Li2O (space group Pnma), +1% uniaxial strain along [010]
functional: PET-OMat-S (machine-learned potential)
volume per atom: 8 Å³/atom
experiment: unstrained Li2O (Fm-3m): volume 8.19 Å³/atom (diffraction)

Pb3 S2 Se3 Sn2 (space group R3m), (11-20) plane strained biaxially by -1.5%
functional: rev-vdW-DF2
volume per atom: 28 Å³/atom

ordered Al0.6Ga0.4Sb0.4As0.6 (space group Cm), (001) plane strained biaxially by -1%
functional: hybrid DFT (HSE06)
remark: without LO-TO splitting
top zone-centre optical mode: 365 cm⁻¹

B4 Y1 Zr1 (space group P6/mmm)
functional: DFT-LDA
volume per atom: 11 Å³/atom

Br1 I1 K1 (space group C2/m)
functional: DFT (PBEsol)
mean nearest-neighbour distance of Br: 2.708 Å
mean nearest-neighbour distance of I: 3.131 Å

Li4PbSb2 (space group R-3m)
functional: hybrid DFT (HSE06)
crystal density: 5.063 g/cc
mean distance to the closest neighbouring atom: 2.837 Å
a-axis length: 4.737 Å
c-axis lattice parameter: 24.23 Å
Pb-site bond length averaged over the 14 nearest neighbours: 3.318 Å

Li5AgH4At2 (space group C222)
functional: PET-MAD-S 1.6 (machine-learned potential)
lowest zone-centre optic mode frequency (negative when imaginary): -149.9 cm⁻¹

Al1 C1 In1 Zr2 (space group P4/mmm)
functional: rMS-RPBEl
calculated band gap E_g: 0.0 eV

Au2 Cu1 Ni1 Sn2 (space group Immm)
functional: DFT (r2SCAN)
mean density of states in a window of roughly ±0.2 eV centred on E_F: 0.414 states/eV per atom

Ag1 Ta2 W2 (space group I4/mmm)
functional: MACE-MPA-0 (machine-learned potential)
remark: doubtful: it relaxed to a cell whose proportions differ from the given one's by over 8%
B_0: 189 GPa

Ba2 Bi1 O6 Os1 (space group R-3), uniaxially strained by +0.75% along [1-100]
functional: DFT (PBEsol)
remark: not the ground state; without LO-TO splitting
top zone-centre optical mode: 714 cm⁻¹

Ag2 As1 Ba2 Sn1 (space group P-6m2)
functional: MACE-MPA-0 (machine-learned potential)
formation energy from the elements: -0.6 eV per atom

Al3B2As5 (space group Imm2), -1.5% biaxial strain in the (100) plane
functional: mBJ
calculated direct gap E_g,dir: 1.362 eV

Au1 Ba1 Ga1 Zn2 (space group Imm2), pressure: 2 GPa
functional: DFT-LDA
mean density of states in a window of roughly ±0.2 eV centred on E_F: 0.540 states/eV per atom

Ag2 Al1 La2 Si1 (space group P3m1)
functional: DFT (PBEsol)
lowest zone-centre optic mode frequency (negative when imaginary): 75.92 cm⁻¹

As1 Ga3 N2 (space group Cmc21)
functional: DFT (PBEsol)
calculated direct gap E_g,dir: 1.284 eV

Lu6 O12 Ta1 (space group R-3)
functional: HSE03
remark: doubtful: the average over energy may be far from the value at the Fermi level itself, and can even change the other way
mean density of states in a window of roughly ±0.4 eV centred on E_F: 0.444 states/eV per atom

LiH (space group R3m), -1.5% biaxial strain in the (0001) plane
functional: r²SCAN+D4
strain energy per atom: 1.306 meV per atom
half-trace of the in-plane stress tensor (compression negative): -1.783 GPa

6H-SiC (space group P63mc), +2.4% biaxial strain in the (0001) plane, other dimensions held
functional: DFT (PBEsol)
calculated direct gap E_g,dir: 3.012 eV
experiment: unstrained SiC (cubic, F-43m): smallest direct gap 6.0 eV (300 K)

RuIr3 (space group Pm-3m)
functional: DFT (PBEsol)
volume per atom: 14 Å³/atom

cadmium hafnate (space group R-3)
functional: DFT (r2SCAN)
crystal density: 8.567 g/cc
mean distance to the closest neighbouring atom: 2.081 Å
a-axis length: 5.518 Å
c-axis lattice parameter: 14.95 Å
Hf-site bond length averaged over the 6 nearest neighbours: 2.097 Å

L21 MnCo2Al, (001) plane strained biaxially by +0.8%
functional: DFT (r2SCAN)
crystal density: 7.258 g/cc
mean distance to the closest neighbouring atom: 2.458 Å
shortest Al–neighbor distance in the first coordination shell: 2.458 Å
first-shell Al bond distance (max.): 2.458 Å
out-of-plane strain ε_⊥ for the (001) orientation: -0.818 %

ordered Sn0.125Ge0.75Si0.125 (space group R3m)
functional: DFT (r2SCAN)
volume per atom: 24 Å³/atom

Br1 I1 Nb1 Se2 (space group P-1)
functional: rVV10
remark: doubtful
directionally averaged hole effective mass (harmonic mean): 1.429 m0